Simulation summary

compound	symmetry	case	functional	volume [Å³/atom]	observed
Nb2O5	Cmmm	-	PET-MAD-S 1.6 (machine-learned potential)	13.8	Nb2O5 (C2/c): volume = 11.91 Å³/atom (diffraction)
Li<sub>2</sub>Ni<sub>3</sub>NbO<sub>8</sub>	P6<sub>3</sub>mc	biaxially strained by -4.5% in the (0001) plane	SevenNet-l3i5 (machine-learned potential)	9.8	-
alpha-quartz GeO2	P3221	-	DFT-PBE	14.4	volume = 13.54 Å³/atom (298 K, diffraction)
ordered Sn<sub>0.5</sub>Ge<sub>2</sub>Si<sub>0.5</sub>N<sub>4</sub>	C2/m	biaxially strained by +2.4% in the (010) plane	DFT-PBE	10.9	-
ruthenium tetroxide	C2/c	ε_[001] = +1.6%, uniaxial	PET-OMAD-S+D3(BJ) (machine-learned potential)	15.0	-
Ag<sub>2</sub>GaVTe<sub>4</sub>	I-4	ε_[001] = +1%, uniaxial	SevenNet-0 (machine-learned potential)	31.4	-
NbW<sub>3</sub>Se<sub>8</sub>	P-6m2	biaxially strained by +1% in the (0001) plane	rVV10	22.1	-
tin	Fm-3m	ε_[111] = +1.2%, uniaxial	PET-MAD-S 1.6 (machine-learned potential)	27.3	unstrained Sn (I41/amd): volume = 27.06 Å³/atom (298 K, diffraction)
MgZrS3	P1	-	MACE-MPA-0 (machine-learned potential)	22.5	-
zinc-blende GaP	F-43m	-	PET-MAD-S 1.6 (machine-learned potential)	20.2	volume = 20.24 Å³/atom (diffraction)
LaPd<sub>3</sub>B	Pm-3m	at a pressure of 4 GPa	LAK	17.4	LaPd3B (Pm-3m) at ambient pressure: volume = 15.13 Å³/atom (diffraction)
rock-salt lithium hydride	-	-	DFT-r2SCAN	7.9	volume = 8.45 Å³/atom (diffraction)